Calculated properties

Calculations on Ba₅Te₄S (Immm) with r2SCAN+rVV10 yield a shear modulus μ of 19.8 GPa, a Young's modulus of 49.7 GPa, a Poisson's ratio ν of 0.26, a D_calc of 4.98 g/cm³, a bulk modulus under hydrostatic loading of 34.2 GPa and an AU of 1.4. With r2SCAN+U+rVV10, we obtain for CdFe₂Br₈ (C2/m) a shear modulus μ of 5.8 GPa, a Young's modulus of 14.9 GPa, a Poisson's ratio ν of 0.29, a D_calc of 4.20 g/cm³, a bulk modulus under hydrostatic loading of 11.2 GPa and an AU of 1.2. Calculations on LaRhAs (P-6m2) with r2SCAN meta-GGA yield a shear modulus μ of 29.7 GPa, a Young's modulus of 81.6 GPa, a Poisson's ratio ν of 0.37, a D_calc of 7.96 g/cm³, a bulk modulus under hydrostatic loading of 104 GPa and an AU of 0.70. Experiment gives CaCuO2 (P4/mmm) a bulk modulus of 96 GPa. Calculations on infinite-layer CaCuO₂ with r2SCAN meta-GGA yield a shear modulus μ of 74.8 GPa, a Young's modulus of 190 GPa, a Poisson's ratio ν of 0.27, a D_calc of 4.84 g/cm³, a bulk modulus under hydrostatic loading of 127 GPa and an AU of 1.9.